Compound & Space group & Case & Theory & Remark & Result & experiment \\
\hline
trigonal Mg3Bi2 & - & - & DFT-PBEsol & - & a-axis lattice constant 4.661 Å; unit cell dimension c 7.316 Å & a = 4.67, c = 7.4 Å (anti-La2O3 type (D5_2)) \\
monoclinic NbW3S7Se & Pm & - & PBE+D3(BJ) & - & a-axis lattice constant 5.558 Å; lattice parameter b 3.206 Å; unit cell dimension c 12.06 Å & - \\
hexagonal MnPdGe & P-62m & - & DFT-PBEsol & - & a-axis lattice constant 6.997 Å; unit cell dimension c 3.023 Å; mass per unit volume 9.094 g cm⁻³; ⟨dNN⟩ 2.545 Å; avg. distance from Mn to its 13 NNs 2.785 Å & a = 6.645 Å \\
orthorhombic Ti2MoSi6 & C222 & molybdenum-site vanadium, 1 in 4 & DFT (r2SCAN) & - & a-axis lattice constant 4.673 Å; lattice parameter b 8.109 Å; unit cell dimension c 6.480 Å; doped-site bond distance d_avg, averaged over the 10 nearest neighbours 2.617 Å; ΔV_atom/V_atom -0.466 % & - \\
Ga2Al2N3P & P3m1 & Se substituting for P, 1 in 4 & DFT-PBEsol & - & a-axis lattice constant 3.311 Å; unit cell dimension c 11.06 Å; doped-site bond distance d_avg, averaged over the 4 nearest neighbours 2.384 Å; ΔV_atom/V_atom 1.484 % & - \\
IrO2 & P42/mnm & - & DFT-PBE & - & a-axis lattice constant 4.540 Å; unit cell dimension c 3.189 Å; mass per unit volume 11.33 g cm⁻³; ⟨dNN⟩ 1.981 Å; min. internuclear distance 1.981 Å & a = 4.49, c = 3.14 Å (rutile), density = 11.7 g/cm³ \\
SrFe2As2 & I4/mmm & - & DFT-PBE & doubtful & a-axis lattice constant 3.968 Å; unit cell dimension c 11.61 Å & a = 3.929, c = 12.317 Å \\
rutile NiF2 & - & - & DFT-PBEsol & not the ground state & a-axis lattice constant 4.619 Å; unit cell dimension c 3.073 Å & a = 4.65, c = 3.084 Å (diffraction) \\
rhombohedral ordered GaP0.2As0.8 & R3m & - & DFT-PBEsol & - & a-axis lattice constant 3.972 Å; unit cell dimension c 48.65 Å; mass per unit volume 5.092 g cm⁻³; ⟨dNN⟩ 2.420 Å; min. internuclear distance 2.358 Å & - \\
VF4 & - & vanadium-site molybdenum in a sheet, 1 in 4 & DFT (LDA) & - & a-axis lattice constant 4.575 Å; lattice parameter b 5.489 Å; thickness t measured between outermost atomic centres 3.015 Å; doped-site bond distance d_avg, averaged over the 6 nearest neighbours 1.898 Å; relative variation of the area per atom 0.834 % & - \\
TiO2-II & Pbcn & Nb substituting for Ti, 25% Nb & DFT-PBE & - & a-axis lattice constant 4.645 Å; lattice parameter b 5.613 Å; unit cell dimension c 5.010 Å; doped-site bond distance d_avg, averaged over the 6 nearest neighbours 2.015 Å; ΔV_atom/V_atom 3.678 % & - \\
trigonal Gd2O2Se & P-3m1 & - & DFT-PBEsol & - & a-axis lattice constant 3.854 Å; unit cell dimension c 6.817 Å; mass per unit volume 8.057 g cm⁻³; ⟨dNN⟩ 2.431 Å; min. internuclear distance 2.295 Å & a = 3.873, c = 6.854 Å (diffraction) \\
rhombohedral ScAlO3 & R32 & - & DFT-PBEsol & - & a-axis lattice constant 5.063 Å; unit cell dimension c 13.56 Å & - \\
rhombohedral CsLaNF & R3m & nitrogen-site oxygen, 1 in 7 & DFT-PBE & - & a-axis lattice constant 3.855 Å; unit cell dimension c 21.49 Å; doped-site bond distance d_avg, averaged over the 3 nearest neighbours 2.458 Å; ΔV_atom/V_atom -0.118 % & - \\
trigonal ordered W0.5Mo0.5N & P3m1 & tungsten-site tin (site 2 of 2), 12.5% Sn & DFT (LDA) & - & a-axis lattice constant 2.830 Å; unit cell dimension c 11.55 Å; doped-site bond distance d_avg, averaged over the 6 nearest neighbours 2.372 Å; ΔV_atom/V_atom 2.144 % & - \\
monoclinic B6P5N & Cm & phosphorus-site sulfur (site 3 of 3), 20% S & DFT (r2SCAN) & - & a-axis lattice constant 5.315 Å; lattice parameter b 9.255 Å; unit cell dimension c 5.376 Å; doped-site bond distance d_avg, averaged over the 4 nearest neighbours 2.017 Å; ΔV_atom/V_atom 0.308 % & - \\
t-Se & - & bismuth substitutional, 5.56% Bi & r2SCAN+D3(BJ) & - & a-axis lattice constant 4.282 Å; unit cell dimension c 5.130 Å; doped-site bond distance d_avg, averaged over the 2 nearest neighbours 2.723 Å; ΔV_atom/V_atom -0.703 % & - \\
orthorhombic LaTaO4 & - & - & DFT (LDA) & - & a-axis lattice constant 3.925 Å; lattice parameter b 14.49 Å; unit cell dimension c 5.561 Å & a = 3.935, b = 14.757, c = 5.633 Å (diffraction, on the paper's own axes) \\
triclinic ordered Ta0.5Nb0.5WS4 & P1 & tungsten-site scandium (site 2 of 2), 1 in 4 & PBE+D3(BJ) & - & a-axis lattice constant 3.278 Å; lattice parameter b 5.677 Å; unit cell dimension c 12.42 Å; doped-site bond distance d_avg, averaged over the 6 nearest neighbours 2.517 Å; ΔV_atom/V_atom 2.723 % & - \\
In4PSb3 & Cm & - & DFT-PBEsol & - & a-axis lattice constant 14.91 Å; lattice parameter b 4.494 Å; unit cell dimension c 7.792 Å; mass per unit volume 5.528 g cm⁻³; ⟨dNN⟩ 2.685 Å; β (conventional cell) 100.1 degrees & - \\
β-LiGaO2 & - & - & DFT (r2SCAN) & - & a-axis lattice constant 5.410 Å; lattice parameter b 6.356 Å; unit cell dimension c 5.009 Å; mass per unit volume 4.190 g cm⁻³; ⟨dNN⟩ 1.878 Å; min. internuclear distance 1.849 Å & a = 5.395, b = 6.367, c = 5.005 Å (diffraction, on the paper's own axes), density = 4.187 g/cm³ (orthorhombic, point group mm2, single crystal) \\
SnSb2Te4 & - & tellurium-site phosphorus (6-fold site) in a sheet, 25% P & DFT-PBE & - & a-axis lattice constant 4.191 Å; thickness t measured between outermost atomic centres 10.68 Å; doped-site bond distance d_avg, averaged over the 6 nearest neighbours 2.859 Å; relative variation of the area per atom -8.035 % & - \\
LiNbO3-type MgSiO3 & - & - & DFT-PBE & - & a-axis lattice constant 4.891 Å; unit cell dimension c 12.61 Å; mass per unit volume 3.829 g cm⁻³; ⟨dNN⟩ 1.826 Å; min. internuclear distance 1.778 Å & MgSiO3 (orthorhombic): density = 3.198 g/cm³ (single crystal, 298 K, X-ray density) \\
fcc Au & - & - & DFT-PBEsol & - & a-axis lattice constant 4.082 Å; mass per unit volume 19.24 g cm⁻³; ⟨dNN⟩ 2.886 Å; min. internuclear distance 2.886 Å & a = 4.08 Å (fcc), density = 19.28 g/cm³ (fcc) \\